DFT results

WC run on Cu1 Mg1 O4 V1 (Cmcm), point defect S_O (4-fold site), 1 in every 16 substituted finished: calculated widest gap near the Fermi level = 1.104 eV, calculated gap between filled and empty levels = 1.104 eV
HSE run on AlB4N5 (Imm2), As substituting for N (next to 3 B), 1 in 25 finished: calculated widest gap near the Fermi level = 3.856 eV, calculated gap between filled and empty levels = 3.856 eV
r²SCAN run on In3GaAl4As8 (Pm), B substituting for Al (site 2 of 4), 6.25% B finished: calculated widest gap near the Fermi level = 1.151 eV, calculated gap between filled and empty levels = 1.151 eV
HSE run on caesium hexafluorosilicate (Fm3̄m) finished: calculated widest gap near the Fermi level = 9.395 eV, calculated gap between filled and empty levels = 9.395 eV
DFT-LDA run on ordered InTe₀.₅S₀.₅, point defect Se_S in a sheet, 1 in every 9 substituted finished: calculated widest gap near the Fermi level = 0.805 eV, calculated gap between filled and empty levels = 0.805 eV
GW (G0W0 from PBEsol) run on Ga8Te3SeS4 (P1), neutral Se-on-Te antisite (site 1 of 3), 32-atom cell finished: calculated widest gap near the Fermi level = 1.775 eV, calculated gap between filled and empty levels = 1.775 eV
SCAN+rVV10 run on Cu3PSe4 (Pmn21) finished: calculated widest gap near the Fermi level = 0.308 eV, calculated gap between filled and empty levels = 0.308 eV [expt.: band gap 1.35 eV (optical band gap)]
HSE run on ZnO2 (Pa-3), Sc substituting for Zn, 1 in 16 finished: calculated widest gap near the Fermi level = 3.188 eV, calculated gap between filled and empty levels = 0.388 eV, net spin moment of the cell = 1 μB, largest spin moment on one atom = 0.235 μB [expt.: ZnO2 (Pa-3): band gap 4.6 eV (nanostructure, optical absorption)]